Within rSCAN, tetragonal MnPt (space group P4/mmm) (remark: doubtful: the run may have ended in a false, metastable or unconverged electronic or spin state) is found to have a N(E) within ~0.4 eV of E_F of 0.365 states/eV per atom and a highest spin moment of any atom of 3.776 μ_B. Experiment gives it an ordered moment of 4.3 μB (for Mn, atomically ordered). trigonal ordered In0.25Ga0.75Se0.75S0.25 (space group P3m1) (biaxially strained by +2% in the (0001) plane, cell otherwise fixed) was studied in MS2, where its computed band gap equals 0.79 eV. triclinic LiMnO2 (space group P-1) (biaxially strained by -4.5% in the (001) plane, cell otherwise fixed) was studied in r²SCAN, where its net magnetization equals 0.00 Bohr magnetons per atom. Ba3CoRhO6 (space group C2/c) was studied in r²SCAN, where its net magnetization equals 0.36 Bohr magnetons per atom. Within LDA, tetragonal ordered Al0.75In0.25N (space group I4/mmm) (+2.4% strain along [001], no Poisson relaxation) (remark: doubtful) is found to have a hole eff. mass (directional harmonic avg.) of 0.457 m0. CoPdSi2 (space group P21) was studied in LDA, where its N(E) within ~0.2 eV of E_F equals 0.409 states/eV per atom. Within PET-OMat-S (machine-learned potential), orthorhombic ordered Sc0.4In0.2Al0.4N (space group Immm) (+3% strain along [100], no Poisson relaxation) is found to have a strain energy of 12.53 meV/atom and a uniaxial stress σ (positive in tension) of 12.02 GPa. Within GGA-PBEsol, zinc-blende CuBr (uniaxial [110] strain of -0.8%) (remark: without LO-TO splitting) is found to have a top zone-centre optical mode of 147 cm^-1. Measurements on unstrained CuBr (F-43m) find a highest zone-centre phonon of 135 cm⁻¹ (77 K, inelastic neutron scattering).